Simulation summary

Crystal  Symmetry  Functional  Atomic volume [Å³/atom]  expt.
orthorhombic In$_{3}$NAs$_{2}$  Imm2  PET-OMAD-S (machine-learned potential)  23.3  -
monoclinic ordered Ge$_{0.5}$Si$_{0.5}$O$_{2}$  C2  LDA  14.2  -
tetragonal ordered Ba$_{2}$Zr$_{0.5}$Ti$_{0.5}$SnO$_{6}$  I4/mmm  MACE-MPA-0+D3(BJ) (machine-learned potential)  14.1  -
cubic LiI  Fm$\bar{3}$m  PBE  27.3  volume 27.00 Å³/atom (diffraction)